DFT results

According to MACE-MPA-0 (machine-learned potential), RbFeCl3 (P63/mmc) (-2% biaxial strain in the (0001) plane) has a strain energy of 2.762 meV atom⁻¹ and a ⟨σ$_∥$⟩ (tension positive) of -0.888 GPa.
According to MS2, HfS2 (P42/nmc) has a computed bandgap of 0.80 eV. Measurements on HfS2 (P-3m1) find a band gap of 1.96 eV (indirect).
According to HSE06 hybrid DFT, Sn$_4$SSe$_2$Te (Pm, monoclinic) (in the unit cell of Ge$_4$SSe$_2$Te) has a computed bandgap of 0.00 eV.
At the DFT (PBEsol) level, Hf$_4$CN$_3$ (Pm$\bar{3}$m, cubic) shows a mean atomic volume of 11.7 Å³ per atom.
According to DFT (PBEsol), Pt3PdSi4 (Pm) (+1.5% uniaxial strain along [100]) has a largest Pt–ligand distance in the first coordination shell of 2.913 angstrom and a mean lateral strain ε$_{lat}$ of -0.509 %.
At the DFT (PBE) level, Pb$_6$SnS$_7$ (R$\bar{3}$m, rhombohedral) (under an applied pressure of 1.5 GPa) (remark: doubtful: the gap is so narrow that the bands may be inverted) shows an effective mass of electrons of 0.13 mₑ.
According to EAM (force field), L11 NiCu ((0001)-plane biaxial strain: -2.4%) has a mean atomic volume of 10.9 Å³ per atom.
At the rev-vdW-DF2 level, BP (Fmm2, orthorhombic) shows a mean atomic volume of 16.4 Å³ per atom. Measurements on BP (F-43m) find a volume of 11.77 Å³/atom (diffraction).
At the non-SCC DFTB (tight binding) level, willemite-II Si$_3$N$_4$ (I$\bar{4}$3d, cubic) ([001]–[110] shear strain: +3.38%) shows a strain energy of 6.331 meV atom⁻¹ and a shear stress of 6.314 GPa.
At the DFT (PBE) level, MnFeNi (Cm, monoclinic) (-0.75% [010] uniaxial strain) shows a mean atomic volume of 11.0 Å³ per atom.
At the DFT (PBEsol) level, hexagonal close-packed Al shows an average DOS within approximately ±0.2 eV of the Fermi level of 0.427 states/eV per atom and a mean magnitude of the group velocity on the Fermi surface of 14.66 10⁵ m/s.
According to MACE-MPA-0+D3(BJ) (machine-learned potential), BaCaTi$_2$O$_6$ (Imm2, orthorhombic) has a lowest zone-centre optic mode frequency (negative when imaginary) of -79.53 cm-1.
At the DFT (PBE) level, GaAlBAs$_3$ (P3m1, trigonal) ((0001)-plane biaxial strain: +1.6%) shows a strain component in the direction normal to (0001) of -0.627 %.
At the GFN1-xTB (tight binding) level, InGa$_5$N$_6$ (Cm, monoclinic) ((001)-plane biaxial strain: -0.5%) shows a mean atomic volume of 13.5 Å³ per atom.
According to PBE+U, CdMn$_3$V$_4$O$_{12}$ (C2/m, monoclinic) has a mean atomic volume of 10.7 Å³ per atom.
According to MACE-MPA-0 (machine-learned potential), Mg$_5$HgO$_6$ (P2/m, monoclinic) (remark: without LO-TO splitting) has an ω$_{max}$(Γ) of 577 cm-1.